Computed values

| crystal | symmetry | case | experiment | method | remark | top optical phonon [cm-1] |
|---|---|---|---|---|---|---|
| YRu3SnSi | P-6m2 | - | - | PET-OMat-S (machine-learned potential) | without LO-TO splitting | 380 |
| Sb2Se2Te | #166 | - | - | PBE+D3 | without LO-TO splitting | 191 |
| B20 iron monosilicide | - | - | highest zone-centre phonon 454 cm⁻¹ (cubic B20, single crystal, 4 K, far-infrared reflectivity) | MACE-MPA-0 (machine-learned potential) | without LO-TO splitting | 383 |
| phoenicochroite (CrPb2O5) | - | - | - | GGA-PBEsol | without LO-TO splitting | 891 |
| ordered Si0.5Ge0.5 | #160 | (0001) plane strained biaxially by +1.6% | Si0.5Ge0.5 (diamond-type random alloy, Fd-3m): highest zone-centre phonon 490 cm⁻¹ (film, 300 K, Raman scattering) | PET-MAD-S 1.6 (machine-learned potential) | without LO-TO splitting | 445 |
| Ba2ScTaO6 | P4/mmm | -3.6% biaxial strain in the (001) plane | - | GGA-PBE | without LO-TO splitting | 674 |
| RbNi2As2 | I4/mmm | - | - | GGA-PBE | without LO-TO splitting | 251 |
| SnZnSeTe | P3m1 | - | - | GGA-PBE | without LO-TO splitting | 179 |
| hexagonal perovskite rubidium nickel trichloride | - | (0001) plane strained biaxially by -1.5% | - | SevenNet-l3i5 (machine-learned potential) | without LO-TO splitting | 282 |
| gallium mononitride | - | (0001) plane strained biaxially by -1% | unstrained GaN (P63mc): highest zone-centre phonon 692 cm⁻¹ (300 K, inelastic x-ray scattering) | GFN1-xTB (tight binding) | without LO-TO splitting | 465 |
| Pt2Pd2GeSi3 | #6 | - | - | PET-OMAD-S (machine-learned potential) | without LO-TO splitting | 386 |
| ordered Cd0.2Zn0.8S | #119 | - | - | PET-OMAD-S (machine-learned potential) | without LO-TO splitting | 328 |